With scalar-relativistic ωB97M-V, we obtain for an isolated neutral La–Pt atom pair (b = 0 trajectory on the lowest electronic state found, as a function of relative translational energy) (remark: not checked against measurements) a distance of closest approach (at 300 eV) of 1.019 Å, a distance of closest approach (at 1000 eV) of 0.774 Å and a distance of closest approach (at 3000 eV) of 0.572 Å. With PBE0-D3(BJ)//ωB97X-D3(BJ), we obtain for the gas-phase ion-pair formation e⁻ + WO2(OiPr)2 → WO(OiPr)2⁺ + O⁻ + e⁻ (remark: not checked against measurements) a thermochemical threshold energy at 0 K of 12.39 eV. Calculations on a surface Si atom (bonded to F and 2 Si, and to O of the adsorbate; 1.4 Å below the adsorbate-free surface's top heavy atom; one of 2 alike) beside reacted N2O (split into N2 (with no bond to the surface) and O (on Si)) on (2×1)-reconstructed Si(100) surface with each dimer atom capped by one F (coverage 0.85 × 10¹⁴ cm⁻²) with r2SCAN+rVV10 (remark: other products may be lower) yield a bond length Si-F of 1.59 Å, a bond length Si-Si of 2.35 Å and a bond length Si-O (to the adsorbate) of 1.64 Å. With RPBE-D3//r2SCAN+rVV10, we obtain for MgCp2 adsorbed on amorphous HfO2 with 6.7 OH per nm² (intact molecule, surface coverage 0.84 nm^-2) (remark: not checked against measurements; partly dissociated, with a bond stretched by over 18%; one small patch, and a learned potential made the glass) an adsorption energy (negative if bound) of -1.54 eV. With harmonic transition-state theory on RPBE//rev-vdW-DF2, we obtain for NH_ads → H_ads + N_ads on the (110) surface of molybdenum a log10 of the forward rate constant in s⁻¹ (200 °C) of 2.4, a log10 of the forward rate constant in s⁻¹ (300 °C) of 4.3, a log10 of the forward rate constant in s⁻¹ (400 °C) of 5.7 and a log10 of the backward rate constant in s⁻¹ (300 °C, per site at unit coverages) of 1.6. Calculations on oxygen vacancy in amorphous In–Ga–O (In:Ga = 2:1) (180-atom model no. 4) with r2SCAN + transition-state theory (remark: a learned potential made the glass; not checked against measurements) yield an activation energy of the defect's diffusivity (charge +2, 100 to 400 °C) of 1.46 eV and a log10 of the diffusivity's Arrhenius prefactor in cm²/s (charge +2, 100 to 400 °C) of -1.1. Calculations on an isolated neutral Sr–Rh atom pair (lowest-lying state found, unrestricted orbitals) with scalar-relativistic r2SCAN yield an expectation value of S² (0.3 Å apart) of 0.75, an expectation value of S² (0.35 Å apart) of 0.75, an expectation value of S² (0.4 Å apart) of 1.76, an expectation value of S² (0.45 Å apart) of 3.75, an expectation value of S² (0.5 Å apart) of 0.76 and an expectation value of S² (0.6 Å apart) of 0.75. With rev-vdW-DF2, we obtain for a 3-layer stack of H-MoTe2 in AbA BcB AbA stacking (stacking written from the bottom layer up, anion sites capitalized, field-effect doping with two symmetric gates, 300 K electronic temperature, no relaxation upon doping) (remark: not checked against measurements) a share of the carriers on layer 1 from the bottom with 3×10¹³ holes per cm² of 0.26, a share of the carriers on layer 2 from the bottom with 3×10¹³ holes per cm² of 0.48, a share of the carriers on layer 3 from the bottom with 3×10¹³ holes per cm² of 0.26, a share of the carriers on layer 1 from the bottom with 1×10¹³ holes per cm² of 0.21, a share of the carriers on layer 2 from the bottom with 1×10¹³ holes per cm² of 0.58 and a share of the carriers on layer 3 from the bottom with 1×10¹³ holes per cm² of 0.21. With PBE0-D3(BJ)/SMD//B3LYP-D4 with 12 explicit outer waters, we obtain for the aqueous equilibrium [Ti(OH)4(H2O)2] + C5H2F6O2 ⇌ [Ti(C5HF6O2)(OH)3(H2O)] + 2 H2O (ligand, in any protonation state: hexafluoroacetylacetonate) (remark: not checked against measurements, and ωB97M-V/SMD's mean absolute error on binding constants is 1.8 log units) a log10 of the equilibrium constant at 25 °C of 14.9. Calculations on the 11 non-hydroxyl O atoms (those within 4 Å of the defect) at interstitial H (charge -1; as a hydroxyl; nearest metals Ga at 2.4 Å, Ga at 2.5 Å, Ga at 2.5 Å, Ga at 2.6 Å and Ga at 2.9 Å) in amorphous form of Ga2O3 with r²SCAN (remark: not checked against measurements; a learned potential made the glass; metals trap two of the electrons, and in HSE06 such forms are almost never as stable as charge +1; without the cell's charged background, about 0.2 eV higher per unit of positive charge) yield a mean initial-state O 1s binding-energy shift (relative to the same atoms without the defect) of -0.06 eV. Calculations on electron-impact ion-pair formation from gas-phase HfClBr giving HfCl⁺ and Br⁻ with PBE0-D3(BJ)//ωB97X-D3(BJ) (remark: not checked against measurements) yield a thermochemical threshold energy at 0 K of 8.24 eV. With ωB97X-D3(BJ), we obtain for gaseous GeClBr2 (name: dibromochlorogermyl radical) a Hirshfeld charge on the Ge atom of 0.33 e, a Hirshfeld charge on the Cl atom of -0.13 e, a Hirshfeld charge on each Br atom of -0.10 e, a Hirshfeld spin population on the Ge atom of 0.55, a Hirshfeld spin population on the Cl atom of 0.12 and a Hirshfeld spin population on each Br atom of 0.16. With RPBE + harmonic transition-state theory on rescaled rev-vdW-DF2 geometries and vibrations, we obtain for outward migration of hydrogen at the Si-terminated (112) face of tetragonal WSi2 (the most weakly bound atom of an adsorbed layer of 9.7 H atoms/nm² (8 per cell), with the others left on the surface, from its most stable site 2.15 to 4.3 Å deep to that up to 2.15 Å deep, no tunneling) (remark: not checked against measurements) a log10 of the rate constant in s⁻¹ (200 °C) of 13.0, a log10 of the rate constant in s⁻¹ (300 °C) of 13.1 and a log10 of the rate constant in s⁻¹ (400 °C) of 13.1. With HSE06 band edges on the r2SCAN+rVV10 line-up, we obtain for a shorted capacitor of polar (Pca21) ZrO2 (001) between Cu(111) electrodes (8 cation planes thick, fcc Cu strained to fit the film, abrupt single-domain model, polarization counted from cubic fluorite) (remark: this method missed its lab check) an electron barrier (interface that the polarization points away from) of 2.38 eV, an electron barrier (interface that the polarization points toward) of 2.71 eV, a hole barrier (interface that the polarization points away from) of 3.17 eV and a hole barrier (interface that the polarization points toward) of 2.84 eV. With r²SCAN, we obtain for monoclinic (P21/c) HfO2 with Mg on 3.12% of the cation sites and compensating vacancies on 1.56% of the O sites (stress-free, one quasi-random Hf31MgO63 cell) (remark: not checked against measurements) a mean optical permittivity of 4.48. Calculations on oxygen vacancy in amorphous In–Zn–O (In:Zn = 1:3) with r2SCAN + transition-state theory (remark: a learned potential made the glass; not checked against measurements) yield a standard deviation over samples of the activation energy of the defect's diffusivity (charge +2, 100 to 400 °C) of 0.26 eV. With r2SCAN+rVV10, we obtain for the reaction H(g) → H(surface) on H-covered Cu(110) at a coverage of 2.8 H atoms/nm², starting from the clean surface (A = 0.72 nm² per surface cell) (remark: this method missed its lab check) a mean reaction energy (from zero up to this coverage) of -2.64 eV. Calculations on monoclinic (P21/c) HfO2 with Gd on 6.25% of the cation sites and compensating vacancies on 1.56% of the O sites (clamped to the polar phase's (001) plane at -1% biaxial strain, in its own lowest orientation, one quasi-random Hf30Gd2O63 cell) with HSE06 on r2SCAN+rVV10 geometries (remark: not checked against measurements; 4f levels left out) yield a calculated band gap (counting any defect levels) of 5.5 eV. Calculations on an adlayer of atomic B on Ru(10-15) (1.35 nm² cell) with optB88-vdW//rev-vdW-DF2 yield a mean formation energy per adsorbate (0.7 per nm², against BH3(g) and H2(g)) of -1.67 eV and a mean formation energy per adsorbate (3.0 per nm², against BH3(g) and H2(g)) of -1.47 eV. Calculations on the electron-attachment-induced fragmentation of vapor-phase WI3 into WI2⁻ and neutral I with B2GP-PLYP-D3(BJ)//ωB97X-D3(BJ) (remark: not checked against measurements) yield a thermochemical threshold energy at 0 K of 1.06 eV. Calculations on interstitial Na in alpha-quartz SiO2 (P3221) (charge 0, spin 1/2, about C1 symmetry, nucleus: O with 2 Si at 1.60 to 1.76 Å and 1 Na at 2.42 Å, 1.76 Å from the atom with the most spin) with HSE (remark: this charge is never the stable one) yield a principal ¹⁷O hyperfine value (smallest in size) of -107 MHz, a principal ¹⁷O hyperfine value (middle in size) of -109 MHz, a principal ¹⁷O hyperfine value (largest in size) of -164 MHz and a core-polarization part of the isotropic ¹⁷O hyperfine coupling of 12.9 MHz. Calculations on an H atom (of a hydroxyl; nearest O at 0.969 and 2.25 Å; its O has In at 2.18 Å (which has 3 O), In at 2.38 Å (6 O), In at 2.42 Å (5 O)) at interstitial H (charge -1; as a hydroxyl; nearest metals Ga at 2.6 Å, In at 2.7 Å, In at 2.7 Å, In at 2.9 Å and Zn at 3.0 Å) in a-InGaZnO4 (low density, 5.24 g/cc) with LAK on r2SCAN geometries (remark: such values missed their lab check, which had only other elements; a learned potential made the glass; metals trap two of the electrons, and in HSE06 such forms are almost never as stable as charge +1; includes a lasting rearrangement of the glass) yield a quadrupole coupling C_Q of ²H of 0.289 MHz and a field-gradient asymmetry η of 0.04. With ωB97M-V//PBE0-D3(BJ), we obtain for the gas-phase reaction Si(OH)(OtBu)3 → Si(OtBu)3 + OH (remark: not checked against measurements) a bond dissociation enthalpy at 298 K of 584.2 kJ/mol, a Gibbs energy of reaction at 298 K and 1 bar of 535 kJ/mol, a Gibbs energy of reaction at 500 K and 1 bar of 501 kJ/mol and a Gibbs energy of reaction at 700 K and 1 bar of 468 kJ/mol. Calculations on Au in an interstitial position in β-Si3N4 (charge 0, spin 1/2, about C3h symmetry, nucleus: N with 3 Si at 1.73 to 1.74 Å, 5.42 Å from the atom with the most spin, mean of 6 alike) with DD-PBE0 on HSE06 geometries yield an isotropic ¹⁴N hyperfine coupling a of 0.86 MHz, an axial ¹⁴N hyperfine coupling b (A∥ = a + 2b) of 0.13 MHz, a quadrupole coupling eQVzz/h of ¹⁴N of -2.38 MHz and a net spin on the atom (in its Voronoi cell) of 0.003 electrons. Calculations on the gas-phase reaction Al(C2H5)2(EtCp) → Al(C2H5)2 + EtCp with a collision-limit estimate on PBE0-D3(BJ) with Lindemann falloff (remark: not checked against measurements) yield a log10 of an upper bound on the rate constant in s⁻¹ (300 °C, in 100 Pa of N2) of -8.4. Calculations on Al(CH3) adsorbed on Al-terminated θ-CuAl2(001) (lateral cell area: 1.46 nm²) with RPBE//rev-vdW-DF2 (remark: not checked against measurements) yield a mean formation energy per adsorbate (0.7 per nm², against Al(s), CH4(g) and H2(g)) of 0.63 eV and a mean formation energy per adsorbate (9.6 per nm², against Al(s), CH4(g) and H2(g)) of 0.91 eV. With PBE0-D3(BJ)//ωB97X-D3(BJ), we obtain for the gas-phase dissociative electron attachment e⁻ + GaH2(NEt2) → GaH2⁻ + NEt2 (remark: not checked against measurements) a thermochemical threshold energy at 0 K of 2.12 eV. With HSE06-D3(BJ)//r2SCAN+rVV10, we obtain for the reaction Zn(acac)* + F* → Zn vacancy + ZnF(acac)(g) at a top Zn atom (originally bonded to 5 F) on (110) ZnF2 surface (A = 1.65 nm² per surface cell) (remark: not checked against measurements) a desorption energy of the etch product of 3.46 eV. With GGA-PBEsol, we obtain for L12 TaRh3 (Pm-3m) a lattice constant a of 3.847 Å. Experiment gives TaRh3 (Pm-3m) a = 3.86 Å. With rev-vdW-DF2, we obtain for an ordered monolayer of the thiol C4H10S (R-SH → RS* + ½ H2, R = butyl) on pristine Ni(111) (5.5 molecules per square nanometre, with 2 in the computational cell) (remark: this kind of calculation missed its lab check; such changes were mostly too negative) a change in work function on coating of -1.79 eV. Calculations on Ru in an interstitial position in wurtzite AlN (chemical potentials referenced to the elemental phases) with HSE (remark: a lower state may be missing; a hybrid suits this metal reservoir poorly; not checked against measurements) yield a formation energy with Fermi level at valence band top (charge -1) of 13.04 eV. With r²SCAN, we obtain for the polar Pca2₁ phase of ZrO2 with 6.25 cat.% La and F on 3.12% of anion sites (σ = 0, Zr30La2O62F2 SQS (one configuration), monodomain, direction 1 = longest axis, direction 3 = +P defined from the fluorite structure) (remark: not checked against measurements) an elastic constant C11 of 310 GPa, an elastic constant C22 of 366 GPa, an elastic constant C33 of 363 GPa, an elastic constant C23 of 128 GPa, an elastic constant C13 of 97 GPa and an elastic constant C12 of 125 GPa.